Calculated properties

With r2SCAN+rVV10, we obtain for orthorhombic Ca2GeS4 in Pnma (for T = 300 K) a third- to second-order force ratio F3/F2 in percent at classical thermal displacements of 19, a four-phonon percentage of the total scattering rate of heat-carrying phonons of 9 and a percentage contribution of tunneling to thermal conductivity of 8. Calculations on monoclinic EuAl3(BO3)4 in C2 with DFT (r2SCAN) yield an average on-site force constant of Eu of 213 N/m, an average on-site force constant of Al of 306 N/m, an average on-site force constant of B of 631 N/m and an average on-site force constant of O of 373 N/m. Calculations on electrons in MnP4 in Cc with r2SCAN with spin–orbit coupling (remark: The undoped crystal's own electrons and holes change the coefficient by 10 μV/K or more up to 10¹⁸ per cm³ at 600 K and up to 10²⁰ at 900 K, and the second set's often at heavier doping and lower temperature too. Those values, of which some even have their sign reversed, hang on the gap, and on giving electrons and holes the same relaxation time. r2SCAN usually makes a gap too narrow. HSE06 gives these bands a gap of 1.70 eV) yield a thermopower at 600 K for a doping level of 1e+18 cm⁻³ of -490 μV/K, a thermopower at 600 K for a doping level of 1e+19 cm⁻³ of -565 μV/K, a thermopower at 600 K for a doping level of 1e+20 cm⁻³ of -370 μV/K and a thermopower at 600 K for a doping level of 1e+21 cm⁻³ of -168 μV/K. Calculations on Sr2MnZrS5 in Cmc21 (at 600 K) with DFT (r2SCAN) yield a lattice thermal conductivity κL in the a direction of 1.2 W/(m K), a lattice thermal conductivity along the b axis of 0.65 W/(m K) and a κL,c of 0.55 W/(m K). With DFT (r2SCAN), we obtain for orthorhombic Hg2ZnS3 in Cmc2_1 an average on-site force constant of Hg of 66 N/m, an average on-site force constant of Zn of 103 N/m and an average on-site force constant of S of 124 N/m. Calculations on Na2Ba2UO2S4 in P-1 with DFT (r2SCAN) yield an average volume per atom of 23.4 Å^3/atom. As measured, it has a volume of 22.92 Å³/atom (100 K, diffraction). Calculations on hexagonal RbSc(SeO3)2 in P6_3mc with DFT (r2SCAN) yield a first moment of the normalized rubidium partial phonon density of states of 81 cm⁻¹, a first moment of the normalized scandium partial phonon density of states of 275 cm⁻¹, a first moment of the normalized selenium partial phonon density of states of 261 cm⁻¹ and a first moment of the normalized oxygen partial phonon density of states of 408 cm⁻¹. Calculations on cubic GaMo4S8 in F-43m with DFT (r2SCAN) (remark: In frozen waves, with the same functional and other k-points, the mode nearest to the one at 175 cm⁻¹ lies at 199, so that frequency is doubtful; In frozen waves, with the same functional and other k-points, the mode nearest to the one at 181 cm⁻¹ lies at 199, so that frequency is doubtful) yield a K0 of 97 GPa.